DFT results

With r2SCAN+D3(BJ)-ATM, we obtain for Pt_Ge in GeSe2 (space group I-42d) (1/16 substitution) a net spin moment of the cell of 2 μB and a largest spin moment on one atom of 0.504 μB.
With mBEEF, we obtain for neutral W_Al (next to 6 Al and 6 Ti) in Al2WTi3C2 (space group P3m1) (32 atoms per supercell, pure elements as reference) (remark: doubtful: it includes the strain energy of another functional's geometry) a defect formation energy of 2.33 eV.
Calculations on P_S (4-fold site) in Ir3S8 (space group R-3) (1/24 substitution) with r2SCAN meta-GGA yield a lattice constant a of 8.016 Å, a lattice constant c of 9.844 Å, a mean distance from the doped site to its 4 nearest neighbours of 2.309 Å and a change in volume per atom of -0.513 %.
With DFT-LDA, we obtain for a neutral Cs vacancy in Cs2InCrI6 (space group Fm-3m) (40-atom cell) (remark: not the ground state; doubtful: the moment doesn't fit the electron count, so bands are partly filled on this k-mesh) a net spin moment of the cell of 12.72 μB and a largest spin moment on one atom of 3.408 μB.
With HSE06 hybrid DFT, we obtain for the (001) surface of PtSbAs (space group P21/c) (6.3 Å film) a density of states within about 0.2 eV of the Fermi level of 0.300 states/eV per atom.
With DFT (PBEsol), we obtain for Cd_Zn in Zn2AuBaSi (space group I4mm) (1/10 substitution) a density of states within about 0.4 eV of the Fermi level of 0.383 states/eV per atom.
Calculations on N_O (site 11 of 12) in Al15Fe9O32 (space group C2/m) (1/32 substitution) with r2SCAN meta-GGA (remark: not the ground state) yield a density of states within about 0.4 eV of the Fermi level of 0.218 states/eV per atom, a spin polarisation near the Fermi level of -99.99 %, a net spin moment of the cell of 38 μB and a largest spin moment on one atom of 3.661 μB.
With SevenNet-0 (machine-learned potential), we obtain for neutral K_i in AuNa3K2O4 (space group C2/m) (30 atoms per supercell, pure elements as reference) a defect formation energy of 0.58 eV.
With r2SCAN+rVV10, we obtain for Sn_Al in AlSc2Y (space group P4mm) (1/8 substitution) a substitution energy of -0.55 eV.
Calculations on Si_C in alpha-YC2 (1/16 substitution) with r2SCAN meta-GGA yield a substitution energy of 1.99 eV.
With r2SCAN+D3(BJ)-ATM, we obtain for RuGa2 (space group Fddd) an energy of formation of -0.46 eV per atom. Experimentally, it has a formation enthalpy of -123 kJ/mol (give or take 0.017, by direct synthesis calorimetry).
With r2SCAN meta-GGA, we obtain for Bi_Ru in Sn2Ru (space group I4/mcm) (1/8 substitution) a lattice constant a of 6.502 Å, a lattice constant c of 5.888 Å, a mean distance from the doped site to its 10 nearest neighbours of 3.039 Å and a change in volume per atom of 5.650 %.
Calculations on ordered Rb0.75K0.25CO (space group Amm2) with SCAN (remark: doubtful: it includes the strain energy of another functional's geometry) yield an energy of formation of -0.96 eV per atom.
With TM, we obtain for neutral C_N (site 1 of 3) in Nb3ZrCN3 (space group P3m1) (32 atoms per supercell) a density of states within about 0.4 eV of the Fermi level of 0.388 states/eV per atom.
With N12, we obtain for Sr2GeO4 (space group I4/mmm) a mean electron mass of 0.43 electron masses.
Calculations on AgBS2 (space group P21) with PET-OMat-S (machine-learned potential) yield an energy of formation of -0.22 eV per atom.
With SevenNet-l3i5 (machine-learned potential), we obtain for a (11-20)-oriented Al4InN2P3 surface (space group R3m) (7.3 Å thick) a surface energy of 0.57 J/m².
With r2SCAN+D3(BJ), we obtain for Mg2Pd3Sn (space group P-3m1) a density of states within about 0.2 eV of the Fermi level of 0.323 states/eV per atom.
With DD-PBE0, we obtain for neutral V_O in Sn2OF2 (space group C2/m) (30 atoms per supercell) a calculated widest gap near the Fermi level of 2.223 eV and a calculated gap between filled and empty levels of 2.223 eV.
With r2SCAN+SOC, we obtain for a (10-10)-oriented RhYMg surface (space group P-62m) (18.8 Å thick) a work function of 2.99 eV.
Calculations on a 2D form of PtHf2S3Se3 with HISS+SOC yield an electron affinity of 4.50 eV.
Calculations on neutral Zr_Ti in Ti2ZrHf3N6 (space group P4/mmm) (48 atoms per supercell, pure elements as reference) with HSE06 hybrid DFT (remark: doubtful: it includes the strain energy of another functional's geometry) yield a defect formation energy of -0.24 eV.
Calculations on a (100)-oriented PtRhW surface (space group Imm2) (4.1 Å thick) with r2SCAN+SOC yield a calculated band gap of 0.00 eV.
With r2SCAN0, we obtain for Si5C7 (space group Pm) a calculated widest gap near the Fermi level of 2.309 eV and a calculated gap between filled and empty levels of 2.309 eV.